{"formula": "GaNi2Ge", "sg": "P6_3/mmc", "xc": "MACE-MPA-0 (machine-learned potential)", "formation energy per atom [eV atom⁻¹]": -0.27}
{"formula": "NbTaMg4N6", "sg": "Cm", "case": "+2.4% (100) biaxial strain, out-of-plane dimension fixed", "xc": "r²SCAN", "calculated band gap [eV]": 3.19}
{"formula": "Ga2IrRu", "sg": "P4/mmm", "xc": "LAK", "DOS near E_F (about ±0.2 eV) [states/eV per atom]": 0.283}
{"formula": "hafnium germanate", "sg": "P-42_1m", "xc": "HISS", "cell volume per atom [Å3/atom]": 10.7, "lab value": "HfGeO4 (I41/a): volume = 10.34 Å³/atom (diffraction)"}
{"formula": "HgMg3Te3Se", "sg": "R3m", "xc": "HSE06", "remark": "doubtful: it includes the strain energy of another functional's geometry", "mixing enthalpy with respect to P-43m HgMg3Se4 and P-43m HgMg3Te4 [meV per atom]": 10.94}
{"formula": "CdNaKSe2", "sg": "I-4m2", "xc": "r²SCAN+D3(BJ)", "cell volume per atom [Å3/atom]": 27.4}
{"formula": "NbTi3Si2", "sg": "Cmmm", "xc": "SevenNet-l3i5 (machine-learned potential)", "wavenumber of the lowest-lying optical phonon at the Brillouin zone centre (negative if imaginary) [cm-1]": 133.1}
{"formula": "L12 SnPt3", "case": "+2% (001) biaxial strain, out-of-plane dimension fixed", "xc": "r²SCAN", "DOS near E_F (about ±0.2 eV) [states/eV per atom]": 0.296, "mean Fermi speed [10⁵ m/s]": 3.111, "energy relative to the unstrained structure [meV per atom]": 18.23, "mean in-plane stress (negative in compression) [GPa]": 8.430}